Computed values

[r2SCAN] ThGa2 in P6/mmm: ΔE_f = -0.73 eV atom⁻¹ [experiment: ThGa2 (I41/amd): formation enthalpy -165.3 kJ/mol (298.15 K, high-temperature gallium solution calorimetry)]
[rev-vdW-DF2] β-PbO in Pbcm: ΔE_f = -1.18 eV atom⁻¹ [experiment: formation enthalpy -218 kJ/mol (298 K, yellow form)]